C6H10NNaO9S (P-1): theory against experiment

Volume. Calculations give 9.21 Å³/atom with r2SCAN+rVV10. Measurements give 9.87 Å³/atom (296 K, diffraction).